DFT results

| Formula | Symmetry | Case | Functional | Theoretical electronic band gap [eV] | lab value |
|---|---|---|---|---|---|
| monoclinic NaGaCl3Br | Cm | - | evGW0@r2SCAN | 7.46 | - |
| cubic yttrium monoselenide (YSe) | Fm-3m | on the lattice of YPo | LDA | 0.00 | - |
| C-type lutetium pyrosilicate | - | - | r2SCAN50 | 9.85 | optical gap 7.15 eV (10 K, exciton peak in synchrotron VUV luminescence excitation) |
| monoclinic Sn2HfF8 | C2/m | +0.75% biaxial strain in the (001) plane | GW (G₀W₀@HSE06) | 6.92 | - |
| monoclinic Cu2SiSe3 | Cc | - | B3LYP | 1.72 | - |
| rhombohedral Li3MoO3Br3 | R3 | - | r²SCAN | 2.20 | - |
| hexagonal ScAuSn | P-62m | - | LDA | 0.00 | - |
| trigonal Bi2Se | P-3m1 | +2.25% shear strain between [11-20] and [1-100] | LDA | 0.00 | - |
| monoclinic Fe7Ni | P2/m | - | GGA-PBEsol | 0.00 | - |
| C18H14O2Se2 | P-1 | -1.5% biaxial strain in the (001) plane | r2SCAN+D4 | 0.70 | - |
| orthorhombic ZrSPo | Pnma | - | EV93 | 0.00 | - |
| CH3SiNO | Pnma | at 2 GPa | HSE06+D3(BJ) | 7.05 | - |
| α-tin selenide | Pnma | +4.5% shear strain between [100] and [001] | r2SCANh | 1.21 | unstrained SnSe (Pnma): band gap 0.88 eV (polycrystal, 95% dense, UV-Vis-NIR reflectance) |
| tetragonal SrAg4 | I4/mmm | +1.6% biaxial strain in the (100) plane, other dimensions held | AM05 | 0.00 | - |
| monoclinic B6P5As | Cm | +3.38% shear strain between [001] and [010] | M08-HX | 3.68 | - |
| tetragonal KCdCl2Br | P4/mmm | - | GW (G₀W₀@HSE06) | 3.89 | - |
| rhombohedral CuNbO3 | R-3 | - | WC | 1.17 | CuNbO3 (C2/m): band gap 2.0 eV (approximate value) |
| rhombohedral Sc2C3N6 | R-3c | at 10 GPa | HSE | 4.22 | - |
| trigonal AlGeP | P3m1 | - | r²SCAN | 0.98 | - |
| orthorhombic ordered SnCdS1.5Se0.5 | Pmm2 | - | HSE | 1.04 | - |
| orthorhombic Sr2In2Se5 | Ima2 | - | r²SCAN | 0.54 | - |
| hexagonal Zr4HfSiN2 | P-6m2 | +1.2% biaxial strain in the (0001) plane | HSE12s | 0.00 | - |
| trigonal Co6NiTa2Si2 | P3m1 | - | vdW-DF-C09 | 0.00 | - |
| monoclinic Pb2CaB2Se6 | C2/m | - | HSE | 1.48 | - |